DFT results

orthorhombic Al₂KRbCl₈ [Cmmm]
functional: PBEsol
formation energy from the elements: -1.66 eV/atom

hexagonal ZrHfN₂ [P6̄m2]
functional: PET-OMat-S (machine-learned potential)
formation energy from the elements: -1.44 eV/atom

NaSb [P63/mmc]
functional: PBE+D3(BJ)
formation energy from the elements: 0.38 eV/atom
measured: NaSb (P21/c): formation enthalpy = -66.2 kJ/mol

orthorhombic SnSiO₄ [Cmmm]
functional: r2SCAN
formation energy from the elements: -2.27 eV/atom

trigonal Zn₃CdS₄ [P3m1]
functional: PBEsol
formation energy from the elements: -0.74 eV/atom

orthorhombic GaCuCoSb [Pmc2₁]
functional: SevenNet-l3i5 (machine-learned potential)
formation energy from the elements: -0.07 eV/atom

Ba2CaTi3O9 [P4/mmm]
functional: LDA
remark: doubtful: it includes the strain energy of another functional's geometry
formation energy from the elements: -3.50 eV/atom

trigonal SnCSi₂Se₈ [P3m1]
functional: SevenNet-l3i5 (machine-learned potential)
formation energy from the elements: 0.25 eV/atom

orthorhombic TiSnPb₂O₆ [Pmm2]
functional: r2SCAN
formation energy from the elements: -2.05 eV/atom

tetragonal TiCuCsN₂ [P4̄m2]
functional: RPBE
remark: doubtful: it includes the strain energy of another functional's geometry
formation energy from the elements: -0.34 eV/atom

ScTi4AlN2 [P-6m2]
functional: PBEsol
formation energy from the elements: -1.14 eV/atom

monoclinic TiHfO₄ [Pc]
functional: r2SCAN
remark: doubtful: it includes the strain energy of another functional's geometry
formation energy from the elements: -3.61 eV/atom
measured: TiHfO4 (orthorhombic alpha-PbO2 type, disordered, Pbcn): formation enthalpy = -2034 kJ/mol (powder, 298 K, oxide-melt solution calorimetry with tabulated oxide enthalpies)

cubic In₆AsPO₈ [P23]
functional: SevenNet-0 (machine-learned potential)
formation energy from the elements: -1.19 eV/atom

monoclinic Zn₂MgO₃ [Cm], Cm order with 44% unlike pairs
functional: r2SCAN
remark: doubtful: it includes the strain energy of another functional's geometry
formation energy from the elements: -2.08 eV/atom

cubic ZrN
functional: r2SCAN
formation energy from the elements: -1.94 eV/atom
measured: formation enthalpy = -87 kcal/mol (298 K)

hexagonal Mn₁₁NdTb₂B₄ [P6/mmm]
functional: PBE
formation energy from the elements: -0.17 eV/atom